DFT results

Crystal, Symmetry, System, measured, Theory, Volume [A^3/atom]
tetragonal Pd8Li, I4/mmm, -, -, GFN1-xTB (tight binding), 15
tetragonal dimercury difluoride, I4/mmm, -, volume 18.25 Å³/atom (diffraction), rev-vdW-DF2, 19
scheelite-type lutetium vanadate, I4_1/a, -, "LuVO4 (I41/amd): volume 12.80 Å³/atom (298 K, diffraction)", r2SCAN, 11
monoclinic C6H10F6N2Si, P2/c, under 4 GPa pressure, "C6H10F6N2Si (P2/c) at ambient pressure: volume 9.40 Å³/atom (100 K, diffraction)", rVV10, 8